Q: What does HSE06 give for ordered Ga₀.₅Al₀.₅As₀.₂₅Sb₀.₇₅ (No. 156) (biaxially strained by +1% in the (112̄0) plane)?
A: The volume per atom is 28 Å^3/atom.

Experiment gives unstrained WO3 (P4/ncc) a volume of 13.74 Å³/atom (diffraction).
Q: What does AM05 give for tetragonal WO₃ (No. 130) (uniaxial strain ∥ [110]: -3%)?
A: The volume per atom is 13 Å^3/atom.

Task: estimate the MACE-MPA-0 (machine-learned potential) result for SiN₂ (No. 205) (biaxially strained by +2.4% in the (001) plane).
Answer: volume per atom 8 Å^3/atom

As measured, CsPbBr3 (Pnma) has a volume of 39.83 Å³/atom (diffraction).
Q: What does PBEsol give for CsPbBr3 (I4/mcm)?
A: The volume per atom is 39 Å^3/atom.

Task: estimate the r²SCAN result for Mg3Zn3S2Te3Se (Cm).
Answer: volume per atom 26 Å^3/atom

Task: estimate the vdW-DF-C09 result for CoPdAgIn intermetallic (No. 47) (remark: doubtful: it relaxed to a cell whose proportions differ from the given one's by over 8%).
Answer: volume per atom 15 Å^3/atom

Q: What does PBEsol give for ordered In₀.₄Ga₀.₆Sb₀.₄As₀.₆ (No. 44)?
A: The volume per atom is 27 Å^3/atom.

Task: estimate the HSE06+D3(BJ) result for HfTeS₄ (No. 12).
Answer: volume per atom 22 Å^3/atom

Task: estimate the optB88-vdW result for Al₂Y intermetallic (No. 139).
Answer: volume per atom 21 Å^3/atom

Task: estimate the PBEsol result for BaNi3Li2 (P6/mmm).
Answer: volume per atom 15 Å^3/atom

Task: estimate the PBEsol result for FrAgCu2Se2 (C2/m) (-1% biaxial strain in the (010) plane).
Answer: volume per atom 30 Å^3/atom

Q: What does HSE12 give for barium palladium germanide (Ba₂PdGe) (No. 160)?
A: The volume per atom is 40 Å^3/atom.

Q: What does PBEsol give for SrSn₂SbAs (No. 12)?
A: The volume per atom is 29 Å^3/atom.

Task: estimate the HSE06 result for LiZn₃ intermetallic (No. 194).
Answer: volume per atom 15 Å^3/atom

Q: What does HSE06 give for TiAl₃ intermetallic (No. 47)?
A: The volume per atom is 16 Å^3/atom.

Q: What does MACE-MPA-0 (machine-learned potential) give for FeCu₂Ga₄ intermetallic (No. 139)?
A: The volume per atom is 14 Å^3/atom.